First-principles data

LDA gives BaSr2Ag3O6 (space group C2/m) a mean atomic volume of 14.7 Å3/atom. r2SCAN gives RuAgF6 (space group R-3) (+1.2% uniaxial strain along [0001]) (remark: doubtful) a directionally averaged hole effective mass (harmonic mean) of 1.449 m_0. In the lab, InP (F-43m) shows a volume of 25.27 Å³/atom (diffraction). sX-LDA gives rock-salt InP (space group Fm-3m) a mean atomic volume of 20.2 Å3/atom. PET-OMat-S (machine-learned potential) gives Ta3Nb4Ir6 (space group R-3m) a mean atomic volume of 16.7 Å3/atom. Experiment gives unstrained NaInO2 (rhombohedral delafossite, R-3m) a band gap of 3.9 eV (powder, diffuse reflectance spectroscopy). HSE06 predicts that NaInO2 (space group R-3m) (-0.8% uniaxial strain along [1-100]) has a calculated band gap of 3.59 eV. RPA@r2SCAN gives Nb2CrRh (space group P4/mmm) (remark: doubtful: it includes the strain energy of another functional's geometry) a heat of formation of -0.18 eV per atom. PBEsol gives NbCo4Pt (space group F-43m) (+3% biaxial strain in the (001) plane) a net magnetic moment μ of 0.83 μB per atom. r2SCAN gives Nb3SbO8F4 (space group Pmm2) (remark: doubtful) a conduction-band effective mass of 0.66 m_0.